Calculated properties

Crystal & Symmetry & System & Method & Remark & Result & measured \\
\hline
TaMoTe4 & Amm2 & - & BEEF-vdW & - & average DOS within approximately ±0.2 eV of the Fermi level 0.651 states/eV per atom & - \\
Co2Pd8Ga & C2/m & - & DFT-PBEsol & - & ρ$_{calc}$ 11.32 g cm⁻³; mean NN distance 2.605 Å; lattice constant a 13.71 Å; length of lattice vector b 3.850 Å; c lattice constant 5.962 Å; ∠(a, c) of the conventional cell 104.4 degrees & - \\
orthorhombic Ba$_3$ScAlO$_6$ & Cmmm, #65 & - & SevenNet-l3i5 (machine-learned potential) & - & polycrystalline shear wave velocity 2.994 km s⁻¹; Debye temperature Θ$_D$ from the average sound velocity 392.6 K & - \\
trigonal Na$_2$BaMnP$_2$O$_8$ & P$\bar{3}$m1, #164 & - & r2SCAN50 & - & largest local magnetic moment (spin contribution) 4.677 μ_B & - \\
orthorhombic TaNb$_{11}$ & Immm, #71 & -0.5% isotropic strain within the (010) plane & DFT (r2SCAN) & - & average DOS within approximately ±0.4 eV of the Fermi level 1.376 states/eV per atom; E$_{strain}$ 0.582 meV/atom; average of the two in-plane principal stresses (tension taken as positive) -0.911 GPa & - \\
trigonal ZrNbC$_2$ & P$\bar{3}$m1, #164 & - & DFT-PBEsol & - & E$_f$ -0.8 eV per atom & - \\
Sn6SSeTe4 & P-3m1 & - & MACE-MPA-0 (machine-learned potential) & - & bulk modulus K 41 GPa & - \\
Ca2BiScS5 & Cmc21 & at 6 GPa & DFT (r2SCAN) & - & direction-averaged hole mass m$_h$ (harmonic mean) 0.663 m_e & - \\
cubic Ca$_2$ScTaO$_6$ & Fm$\bar{3}$m, #225 & - & MS-PBEl & - & direction-averaged hole mass m$_h$ (harmonic mean) 1.321 m_e & - \\
monoclinic LiCuIn$_2$Se$_2$S$_2$ & C2, #5 & - & r2SCAN-L & - & E$_f$ -0.8 eV per atom & - \\
cubic NaBaCdBi & F$\bar{4}$3m, #216 & - & LAK & - & cell volume per atom 36 A^3/atom & - \\
tetragonal ordered GaP$_{0.75}$Sb$_{0.25}$ & I$\bar{4}$2m, #121 & - & hybrid DFT (HSE06) & - & threshold energy for strong absorption (10 per micrometer) 2.863 eV; RI at 193 nm 1.740; extinction coefficient at 193 nm 2.879 & - \\
MgV2O6 & P-31m & - & CHGNet 0.3.0 (machine-learned potential) & - & cell volume per atom 11 A^3/atom & MgV2O6 (C2/m): volume 11.28 Å³/atom (diffraction) \\
monoclinic Ag$_2$BiSbO$_4$ & C2, #5 & in the K$_2$BiSbO$_4$ lattice & DFT (LDA) & - & average electron effective mass 0.83 m_e & - \\
orthorhombic PbMgSn$_3$Se$_2$Te$_3$ & Amm2, #38 & -0.5% isotropic strain within the (001) plane & PET-OMat-S (machine-learned potential) & - & E$_{strain}$ 0.496 meV/atom; average of the two in-plane principal stresses (tension taken as positive) -0.527 GPa & - \\
tetragonal Fe$_5$BGe$_2$ & I4/mcm, #140 & - & PET-OMat-S (machine-learned potential) & - & bulk modulus K 128 GPa & - \\
tetragonal Pd$_3$Ni$_3$GeSi$_5$ & P4mm, #99 & - & DFT (r2SCAN) & - & cell volume per atom 13 A^3/atom & - \\
C10H10Cl2CdN6O2 & P-1 & +2.4% biaxial strain in the (001) plane, other dimensions held & rVV10 & - & E$_{strain}$ 1.507 meV/atom; average of the two in-plane principal stresses (tension taken as positive) 0.883 GPa & - \\
tetragonal ordered TiNi$_2$In$_{0.5}$Ga$_{0.5}$ & P4/mmm, #123 & - & AM05 & - & E$_f$ -0.3 eV per atom & - \\
cubic CmS$_2$ & Fm$\bar{3}$m, #225 & - & PBEsol+U & - & average DOS within approximately ±0.2 eV of the Fermi level 0.779 states/eV per atom; Fermi-surface average of v$_F$ 4.005 10⁵ m/s; spin polarisation in the vicinity of the Fermi level 1.28 %; largest local magnetic moment (spin contribution) 6.774 μ_B & - \\
AgAlSiO4 & I-4 & - & DFT-PBEsol & doubtful & direction-averaged hole mass m$_h$ (harmonic mean) 4.256 m_e & - \\
cubic TiAu & Pm$\bar{3}$m, #221 & in the WAu lattice & DFT-PBEsol & without LO-TO splitting & highest phonon wavenumber at q = 0 (without LO–TO splitting) 151 cm⁻¹ & - \\
orthorhombic Hf$_2$ZrVN$_4$ & Pmmm, #47 & external pressure of 9 GPa & DFT-PBEsol & - & calculated VBM–CBM gap 0.0 eV & - \\
cubic PdPt$_3$Si$_8$ & Pm$\bar{3}$m, #221 & - & DFT-PBEsol & doubtful & average DOS within approximately ±0.4 eV of the Fermi level 0.318 states/eV per atom & - \\
4Hb-TaS2 & P63/mmc & - & r2SCAN+rVV10 & - & average DOS within approximately ±0.4 eV of the Fermi level 0.504 states/eV per atom & - \\
monoclinic TiNbAl$_6$ & C2/m, #12 & - & DFT (LDA) & - & calculated VBM–CBM gap 0.0 eV & - \\
trigonal Ba$_6$NiMn & P$\bar{3}$1c, #163 & - & DFT (r2SCAN) & not the ground state & E$_f$ 0.2 eV per atom & - \\
orthorhombic ScSbTe$_3$ & Cmc2$_1$, #36 & - & evGW0@r2SCAN & - & calculated VBM–CBM gap 1.4 eV & - \\
cubic LiNbIrTl & F$\bar{4}$3m, #216 & in the LiNbIrAl lattice & vdW-DF-C09 & - & average electron effective mass 0.32 m_e & - \\
alpha-quartz SiO$_2$ & - & +1.5% shear, axes [0001] and [11$\bar{2}$0] & vdW-DF-C09 & - & calculated VBM–CBM gap 6.0 eV & unstrained SiO2 (quartz, P3121): band gap 9.0 eV (approximate) \\
trigonal SnSiTe$_3$ & P$\bar{3}$1m, #162 & -0.75% isotropic strain within the (0001) plane & optB88-vdW & - & average DOS within approximately ±0.2 eV of the Fermi level 0.412 states/eV per atom & - \\
ZrPt3Se6Te2 & P3m1 & - & hybrid DFT (HSE06) & doubtful: it includes the strain energy of another functional's geometry & E$_f$ -0.7 eV per atom & - \\